Crystal & Space group & Case & lab value & Theory & Remark & Result \\
\hline
tetragonal Se & P4₂/mnm & - & Se (P21/c): volume 29.81 Å³/atom (299 K, diffraction) & SCAN+rVV10 & doubtful: the k-mesh, or the interpolation on it, may be too coarse & average volume per atom 27 Å^3/atom \\
monoclinic C₂₉H₂₃OP & Cc & at a pressure of 1 GPa & - & rVV10 & - & d_max from P to its first coordination shell 1.512 angstrom; volume change -6.087 % \\